Mg2GeSiO6 (#146) was studied in rigid-ion Morse (force field), where its atomic volume equals 9.6 Å³ per atom.
Within GFN1-xTB (tight binding), W6CdSiSe6 (#174) is found to have an atomic volume of 20.3 Å³ per atom.
InAl4BN6 (#156) was studied in LDA, where its atomic volume equals 10.2 Å³ per atom.
Within optB88-vdW, L12 MnPt3 (#221) ((110)-layered antiferromagnetic order) is found to have an atomic volume of 15.2 Å³ per atom. Measurements on MnPt3 (Pm-3m) find a volume of 14.83 Å³/atom (diffraction).
Bi8Te9 (#166) was studied in LDA, where its atomic volume equals 33.2 Å³ per atom. As measured, it has a volume of 34.02 Å³/atom (diffraction).
Within EAM (force field), TaW2Mo2 (#42) is found to have an atomic volume of 16.1 Å³ per atom.
Within PET-OMat-S (machine-learned potential), LiInS2 (lithium indium sulfide) (#160) is found to have an atomic volume of 23.4 Å³ per atom. Measurements on LiInS2 (Pna21) find a volume of 22.43 Å³/atom (diffraction).
Within PBEsol, Zr2CN (P4/mmm) is found to have an atomic volume of 12.3 Å³ per atom.
Within MACE-MPA-0 (machine-learned potential), LiNiO2 (I41/amd) is found to have an atomic volume of 8.8 Å³ per atom.
Within SevenNet-0 (machine-learned potential), Ba2TiRuO6 (#38) is found to have an atomic volume of 13.4 Å³ per atom.
ordered Sn0.5Ge0.5 (#12) (under biaxial strain of +2.25% in the (001) plane) was studied in GFN1-xTB (tight binding), where its atomic volume equals 20.4 Å³ per atom.
InGaAl2P4 (Cm) (-1.5% biaxial strain in the (001) plane) was studied in PET-OMat-S (machine-learned potential), where its atomic volume equals 21.8 Å³ per atom.